Simulation summary

Au2HgInSn [P-6m2]; PBEsol; computed band gap: 0.00 eV
magnesium copper oxide MgCu3O4 [P-43m, no. 215], at 16 GPa; vdW-DF-cx; magnetic moment: 0.00 μB per atom
Zr2VC [P63/mmc]; PBE; density of states within about 0.2 eV of the Fermi level: 0.982 states/eV per atom; spin polarisation near the Fermi level: 42.38 %; largest spin moment on one atom: 1.142 μB
tantalum niobium carbide TaNbC2 [Pmma, no. 51]; PBEsol; density: 11.29 g/cm³; mean distance to the nearest neighbour: 2.221 Å; lattice constant a: 5.314 Å; lattice constant b: 3.086 Å; lattice constant c: 5.345 Å; mean distance from the C site to its 6 nearest neighbours: 2.222 Å
tungsten molybdenum sulfide WMo3S8 [Pmm2, no. 25]; rev-vdW-DF2; computed band gap: 0.84 eV
NiSi2 [Fm-3m], +3% biaxial strain in the (001) plane; GFN1-xTB (tight binding); volume: 15.1 Å³ per atom; vs experimental value: unstrained NiSi2 (Fm-3m): volume = 13.17 Å³/atom (diffraction)
GeSiO4 [Cmmm, no. 65], +1% uniaxial strain along [100]; PET-OMat-S+D3(BJ) (machine-learned potential); volume: 8.8 Å³ per atom
zinc-blende ZnTe, +1.6% uniaxial strain along [001]; RPBE; energy relative to the unstrained cell: 0.933 meV/atom; uniaxial stress, positive in tension: 0.630 GPa
GeSi3 [Cm, no. 8], +1% uniaxial strain along [001]; Tersoff (force field); energy relative to the unstrained cell: 0.627 meV/atom; uniaxial stress, positive in tension: 0.880 GPa
tungsten molybdenum selenide WMoSe4, free-standing 2D crystal, -0.8% biaxial strain in its plane; GFN1-xTB (tight binding); electron effective mass: 0.64 electron masses
barium aluminum tantalate (Ba2AlTaO6) [Fm-3m, no. 225]; PBEsol; shear modulus (Hill average): 105.2 GPa; Young's modulus (Hill average): 263.3 GPa; elastic constant C11: 276.8 GPa; elastic constant C12: 125.9 GPa; elastic constant C44: 131.5 GPa
Er-Fe-Ga compound Er2FeGa8 [P4/mmm, no. 123]; PBE; volume: 18.0 Å³ per atom